Computed values

NaHCl$_2$ [Pnnm, No. 58] (uniaxial [010] strain of +3%) was studied in G0W0+BSE, where its binding energy E$_{bind}$ of the lowest momentum-direct exciton equals 0.997 eV, its lowest dipole-allowed exciton energy equals 7.288 eV and its index of refraction at 589 nm (excitons included) equals 1.644.
Within vdW-DF3-opt1, FeAlGe [P4$_2$/mmc, No. 131] is found to have a transverse sound velocity v$_t$ of the polycrystalline aggregate of 3.677 km/s and a Θ$_D$ (elastic) of 500.2 K.
BaYFe2O5 [P4/mmm] was studied in HSE12s (remark: not the ground state), where its average volume per atom equals 12.7 A^3/atom. When it is measured, the volume is 12.94 Å³/atom (diffraction).
RbGdS$_2$ [P6$_3$/mmc, No. 194] was studied in DFT-LDA, where its maximum spin magnetic moment on a single atom equals 6.905 μB.
Within HSE06 hybrid DFT, Sr$_2$CuSb [Fm$\bar{3}$m, No. 225] is found to have a calculated electronic band gap of 0.48 eV.
Within r2SCAN meta-GGA, SrNiTeO$_6$ [P312, No. 149] is found to have an average volume per atom of 13.2 A^3/atom.
NaLi2LaBi2 [P-3m1] was studied in r2SCAN meta-GGA (remark: without LO-TO splitting), where its ω$_{max}$(Γ) equals 328 cm-1.
2H-cuprous chromite (AFM ↑↓↑↓) was studied in LDA+U, where its net magnetization equals 0.00 μ_B/atom.